formula; space group; system; observed; method; remark; result
tetragonal ZnSeO4; I41/a; uniaxial [100] strain of +1.5%; -; TM; -; "strong-absorption onset (α = 10 μm⁻¹) 3.985 eV; R(589 nm) 12.97 %; n(589 nm) 2.126; absorption index k at 589 nm 0.000; n(193 nm) 2.146; absorption index k at 193 nm 0.571"
tetragonal BaPd2Sb2; I4/mmm; uniaxial [100] strain of +2.4%; -; MS-B86bl; -; atomic volume 25 Å^3/atom
cubic double perovskite Ba2FeMoO6; -; -; ordered moment = 4.1 μB (for Fe, 10 K, neutron powder diffraction); LDA (VWN); -; "electronic density of states near the Fermi level (within about 0.2 eV) 0.195 states/eV per atom; spin polarisation in the vicinity of the Fermi level -99.97 %; max. atomic spin moment ms 3.643 μB"
orthorhombic Ag5PO4F2; Amm2; uniaxial [100] strain of -3%; -; HSE06; -; "d_max from F to its first coordination shell 2.608 Å; avg. transverse strain εT 1.617 %"
orthorhombic MnFe5PtNi; Amm2; -; -; MACE-MPA-0 (machine-learned potential); without LO-TO splitting; maximum zone-center phonon frequency (no LO-TO splitting) 259 cm^-1
hexagonal AuH; P63mc; -; -; r²SCAN; "doubtful; without LO-TO splitting"; maximum zone-center phonon frequency (no LO-TO splitting) 1027 cm^-1
rhombohedral V2Mn3CoPb2; R3m; -; -; r²SCAN+rVV10; -; atomic volume 14 Å^3/atom
Ba4TiRuO8; Cmmm; on the lattice of Sr4TiRuO8; -; r²SCAN; -; max. atomic spin moment ms 1.381 μB
tetragonal PtNi6Au; P4/mmm; biaxial ε∥ = -0.75%, (001) plane; -; r²SCAN; -; net magnetic moment μ 0.6 μB per atom
tetragonal NaCaIrH6; P4/nmm; biaxial ε∥ = -0.8%, (001) plane; -; PBEsol; -; "E(ε) − E(0) 0.434 meV per atom; mean in-plane stress (negative in compression) -0.777 GPa"
hexagonal Fe3AlSn2; P6/mmm; -; -; WC; doubtful; "magnetocrystalline anisotropy energy (positive for an easy axis) 0.109 meV per atom; volumetric magnetocrystalline anisotropy Kmc (positive for easy axis, negative for easy plane) 1.061 MJ/m³"
BaFeTeO6; P312; -; -; mBEEF; -; "hole conductivity effective mass (directional harmonic mean) 3.877 m₀; max. atomic spin moment ms 1.731 μB"